DFT results

We ran HSEsol on Sc2InN3 (Immm) and found that its theoretical direct band gap is 2.805 eV.
We ran HSE06@PBE on cubic CsCaH3 (cesium calcium hydride) (No. 221) (+2% (111) biaxial strain) and found that its theoretical direct band gap is 4.219 eV.
We ran DFT-HSE06 on monoclinic NaLi2Bi3S6 (No. 12) and found that its theoretical direct band gap is 2.096 eV.
When SiGe (Pmma) (+0.5% biaxial strain in the (001) plane) is calculated with DFT-r2SCAN, the theoretical direct band gap is 0.804 eV.
When CdZnSeTe (P3m1) is calculated with DFT-HSE06, the theoretical direct band gap is 1.555 eV.
We ran DFT (LDA) on rhombohedral ordered MgGe0.5Si0.5O3 (No. 146) and found that its theoretical direct band gap is 4.695 eV.
When h-boron nitride is calculated with GW (G₀W₀@PBE), the theoretical direct band gap is 5.147 eV. Experiment gives BN (hexagonal (layered), P63/mmc) a smallest direct gap of 6.42 eV (film, 300 K, photocurrent excitation spectroscopy).
When tetragonal ordered Cd2Sn0.5Si0.5O4 (No. 82) (uniaxial [001] strain of -1.5%) is calculated with DFT-PBE, the theoretical direct band gap is 0.838 eV.
When BaI2 (P-62m) is calculated with PBE0@PBE, the theoretical direct band gap is 4.587 eV.
When monoclinic MgCdZn4O6 (No. 8) (uniaxial [010] strain of -2.4%) is calculated with DFT-PBE, the theoretical direct band gap is 0.720 eV.
When a sheet of ordered Hf0.5Zr0.5S2 is calculated with DFT-PBEsol, the theoretical direct band gap is 1.091 eV.
When trigonal ordered In0.75Ga0.25P (No. 156) is calculated with SCAN, the theoretical direct band gap is 0.806 eV. Experiment gives In0.75Ga0.25P (P63mc) a band gap of 1.6 eV (nanostructure, 10 K, photoluminescence assigned to band-to-band emission).
We ran PBE0 on 1T-hafnium disulphide (No. 164) (under biaxial strain of +3% in the (0001) plane, other dimensions fixed) and found that its theoretical direct band gap is 3.327 eV.
When tetragonal PbSnZr2O6 (No. 123) is calculated with DFT-PBE, the theoretical direct band gap is 2.048 eV.
When rhombohedral HfSiC2 (No. 160) is calculated with HSE06+D3(BJ)-ATM, the theoretical direct band gap is 2.058 eV.
We ran r²SCAN+rVV10 on α-stannous oxide (+1.2% (001) biaxial strain) and found that its theoretical direct band gap is 2.119 eV. Experimentally, unstrained SnO (P4/nmm) has a smallest direct gap of 2.5 eV.